Simulation summary

MnFeInGa (Pmmm), -2% biaxial strain in the (010) plane
functional: optB88-vdW
net spin moment: 1.17 Bohr magnetons per atom

Cu2CoSiSe2Te2 (C2)
functional: HSE
remark: not the ground state
net spin moment: 0.38 Bohr magnetons per atom

Fe2Pd (Cmmm)
functional: WC
net spin moment: 1.95 Bohr magnetons per atom

τ-MnAl (P4/mmm)
functional: GGA-PBEsol
net spin moment: 1.14 Bohr magnetons per atom

rutile VO2, +2% uniaxial strain along [110], other dimensions held
functional: LAK
net spin moment: 0.33 Bohr magnetons per atom

Mn2CoGa (F-43m), +2.4% biaxial strain in the (001) plane
functional: AM05
net spin moment: 1.72 Bohr magnetons per atom
experiment: unstrained Mn2CoGa (F-43m): saturation moment per atom = 0.525 μB (5 K, magnetometry)

Ti3Co6NiPt2 (C2/m)
functional: r²SCAN
remark: doubtful
net spin moment: 0.46 Bohr magnetons per atom

Mn2CoGe (F-43m), -1.5% uniaxial strain along [001]
functional: PBEsol+SOC
remark: doubtful
net spin moment: 0.75 Bohr magnetons per atom
experiment: unstrained Mn2CoGe (F-43m): saturation moment per atom = 0.7475 μB (polycrystal, 5 K, SQUID)